| formula | system | functional | result | expt. |
|---|---|---|---|---|
| hexagonal Al4SiC4 | ε_[1-100] = +2%, uniaxial | HSE06 hybrid DFT | calculated lowest direct bandgap 2.560 eV; total energy per atom referenced to zero strain 4.607 meV per atom; tension-positive uniaxial stress 6.569 GPa | unstrained Al4SiC4 (hexagonal wurtzite-type Al4SiC4, P63mc): smallest direct gap = 3.2 eV (phase modulated spectroscopic ellipsometry) |
| cubic diamond (C) | ε_[111] = -2.4%, uniaxial | HSE06 hybrid DFT | calculated lowest direct bandgap 6.785 eV | unstrained C (diamond, Fd-3m): smallest direct gap = 7.3 eV (298 K) |